Computed values

r2SCAN+U gives FeV2O6 [C2/c] an atomic volume of 14 Å³ per atom.
DFT-r2SCAN predicts that Sc2Ru12P7 [P-6, No. 174] has an atomic volume of 14 Å³ per atom.
DFT-r2SCAN gives Y2Ag2SeS3 [Cm] an atomic volume of 23 Å³ per atom.
r2SCAN+rVV10 gives KPrS2 [R-3m] an atomic volume of 28 Å³ per atom. In the lab, it shows a volume of 27.77 Å³/atom (302 K, diffraction).
DFT-r2SCAN predicts that MgZnS2 [Pna21, No. 33] has an atomic volume of 21 Å³ per atom.
DFT-r2SCAN predicts that orthorhombic LiMgN has an atomic volume of 10 Å³ per atom.
r2SCAN+rVV10 predicts that Ca3P2 [C2/m, No. 12] has an atomic volume of 27 Å³ per atom.
r2SCAN+U gives MgFeCr4O8 [Cm] an atomic volume of 10 Å³ per atom.
DFT-r2SCAN predicts that thiospinel FeRh2S4 has an atomic volume of 17 Å³ per atom.
DFT-r2SCAN gives Ca3MgO4 [Cmmm] an atomic volume of 13 Å³ per atom.
DFT-r2SCAN predicts that AgMnCrS4 [Imma, No. 74] has an atomic volume of 19 Å³ per atom.
DFT-r2SCAN gives CsBO2 [R-3c, No. 167] an atomic volume of 19 Å³ per atom. In the lab, it shows a volume of 18.71 Å³/atom (diffraction).